Simulation summary

Formula	Space group	Case	Functional	Remark	Result	measured
LaB₆ (lanthanum hexaboride)	Pm3̄m, cubic	(110)-oriented surface, film thickness 11.7 Å	DFT-PBEsol	-	calculated band gap 0.00 eV	-
tetragonal WSi2	I4/mmm	neutral N interstitial, 27-atom cell	DFT-PBE	-	density of states within about 0.4 eV of the Fermi level 0.155 states/eV per atom	-
In₂GaAsSb₂	Imm2, orthorhombic	(100)-oriented surface, film thickness 8.9 Å	PET-OMat-S (machine-learned potential)	-	surface energy 0.36 J/m²	-
KLi₄NbO₅	P1̄, triclinic	-	DFT-PBEsol	-	lattice constant a 5.758 Å; lattice constant b 5.886 Å; lattice constant c 8.184 Å	a = 8.169, b = 5.922, c = 5.897 Å (single crystal, X-ray diffraction, on the paper's own axes)
LaBC	I4mm	-	DFT-r2SCAN	-	density of states within about 0.4 eV of the Fermi level 0.379 states/eV per atom	-
FeB4	Pnnm	(010) surface, 10.5 Å film	DFT-PBEsol	doubtful	work function 5.83 eV	-
Hg₂SeTe	P3m1, trigonal	(112̄0)-oriented surface, film thickness 4.6 Å	SCAN	doubtful: it includes the strain energy of another functional's geometry	surface energy 0.09 J/m²	-
Ge3N4	I-43d	neutral F interstitial, 28-atom cell	DFT-PBEsol	-	net spin moment of the cell 1 μB; largest spin moment on one atom 0.090 μB	-
Ga₄PbSi	R3m, rhombohedral	Sn replacing Ga (site 3 of 4), with 25% tin	DFT-PBE	-	density of states within about 0.4 eV of the Fermi level 0.462 states/eV per atom	-
LiScCoH5	P4/nmm	neutral H vacancy (3-fold site), 32-atom cell, from the pure elements	PET-OMat-S (machine-learned potential)	-	formation energy 0.45 eV	-
Mg5In	P-62m	-	DFT-r2SCAN	-	density of states within about 0.4 eV of the Fermi level 0.360 states/eV per atom	-
Ge₃Si₃N₈	P6̄, hexagonal	neutral vacancy on the Ge sublattice, 28-atom cell, μi = μi(pure element)	MACE-MPA-0 (machine-learned potential)	-	formation energy 9.25 eV	-
Hf₃SnSe₂S₆	C2/m, monoclinic	nanosheet, layer count 1	r²SCAN+D3(BJ)	-	cleavage energy 0.30 J/m²	-
Sn4Pt4S8Te7Se	P3m1	-	DFT (LDA)	-	calculated band gap 0.00 eV	-
LiGaS2	P3m1	(11-20) surface, 15.2 Å film	PBE0@PBE	-	ionization energy 6.89 eV	-
FeCoPt₂	Pmmm, orthorhombic	(110)-oriented surface, film thickness 6.5 Å	DFT-PBEsol	-	density of states within about 0.2 eV of the Fermi level 1.022 states/eV per atom; spin polarisation near the Fermi level -62.89 %; largest spin moment on one atom 3.039 μB	-